{"formula": "ZrPtS4", "sg": "P2/m, no. 10", "case": "+2.25% [010]/[001] shear strain", "xc": "HSE06@PBE", "calculated energy band gap [eV]": 1.1}
{"formula": "Cs6AuCuO2", "sg": "P-6m2", "xc": "HSEsol", "calculated energy band gap [eV]": 2.4}
{"formula": "NbWMo2S8", "sg": "P3m1, no. 156", "xc": "r²SCAN", "calculated energy band gap [eV]": 0.0}
{"formula": "MoSeTe", "sg": "P-6m2, no. 187", "case": "biaxially strained by +0.75% in the (0001) plane", "xc": "HSE06", "calculated energy band gap [eV]": 0.7}
{"formula": "In2PAs", "sg": "P-4m2, no. 115", "xc": "HSE03", "calculated energy band gap [eV]": 0.7}
{"formula": "Au3Ag2In2Sn2", "sg": "Imm2, no. 44", "xc": "PBE", "calculated energy band gap [eV]": 0.0}
{"formula": "BaSrTi2O6", "sg": "P4/mmm", "case": "-1.2% biaxial strain in the (100) plane", "lab value": "BaSrTi2O6 (alloy, Pm-3m): band gap 3.46 eV (film, optical absorption edge)", "xc": "revPBE", "calculated energy band gap [eV]": 1.7}
{"formula": "Si2CGe", "sg": "P3m1, no. 156", "case": "under uniaxial strain of -3.6% in the [0001] direction", "xc": "PBEsol", "calculated energy band gap [eV]": 0.0}
{"formula": "rocksalt cadmium sulfide", "lab value": "CdS (hexagonal (greenockite)): band gap 2.42 eV (direct)", "xc": "PBE0@PBE", "calculated energy band gap [eV]": 1.8}
{"formula": "MgCdZn2S4", "sg": "P3m1, no. 156", "xc": "HSE06@PBE", "calculated energy band gap [eV]": 2.7}
{"formula": "Ba2SnTiO6", "sg": "P4/mmm, no. 123", "case": "P = 6 GPa", "xc": "HSE06", "calculated energy band gap [eV]": 3.3}
{"formula": "TiSnSSe3", "case": "sheet", "xc": "HSE06", "calculated energy band gap [eV]": 0.0}
{"formula": "chalcopyrite copper gallium sulfide", "lab value": "band gap 2.43 eV (chalcopyrite, direct)", "xc": "r2SCAN0", "calculated energy band gap [eV]": 2.8}
{"formula": "AuSn2Bi2", "sg": "C222, no. 21", "xc": "PBEsol", "calculated energy band gap [eV]": 0.0}
{"formula": "HfCoNiSi2", "sg": "Cmme, no. 67", "xc": "LDA", "calculated energy band gap [eV]": 0.0}
{"formula": "SnBi2Te4", "case": "free-standing 2D crystal, lattice fixed to that of GeBi2Te4", "xc": "HSE06@PBE", "calculated energy band gap [eV]": 1.0}
{"formula": "SnSiO4", "sg": "P2, no. 3", "case": "uniaxially strained by -4.5% along [010], zero transverse strain", "xc": "PBEsol", "calculated energy band gap [eV]": 2.2}
{"formula": "K3ClBr2", "sg": "P-6m2, no. 187", "case": "lattice fixed to that of Tl3ClBr2", "xc": "PBEsol", "calculated energy band gap [eV]": 4.3}
{"formula": "Mg3Zn2CdSe6", "sg": "P31m, no. 157", "xc": "HSEsol", "calculated energy band gap [eV]": 2.5}
{"formula": "stishovite (SiO2)", "sg": "P42/mnm", "case": "-3.6% uniaxial strain along [110]", "lab value": "unstrained SiO2 (P42/mnm): optical gap 8.75 eV (single crystal, 290 K, optical absorption threshold)", "xc": "PBEsol", "calculated energy band gap [eV]": 5.5}
{"formula": "L21 Co2FeAl", "xc": "SCAN", "calculated energy band gap [eV]": 0.0}
{"formula": "BaPbSn2O6", "sg": "Pmm2", "case": "at 8 GPa", "xc": "HSE06@PBE", "calculated energy band gap [eV]": 3.0}
{"formula": "Ti2InN", "sg": "P63/mmc", "case": "-1.5% uniaxial strain along [0001]", "lab value": "unstrained Ti2InN (Cr2AlC type, P63/mmc): band gap 0 eV (a metal, no gap)", "xc": "LDA", "calculated energy band gap [eV]": 0.0}
{"formula": "SnCdO2", "sg": "P4mm, no. 99", "case": "lattice fixed to that of SnZnO2", "xc": "HSE06@PBE", "calculated energy band gap [eV]": 1.0}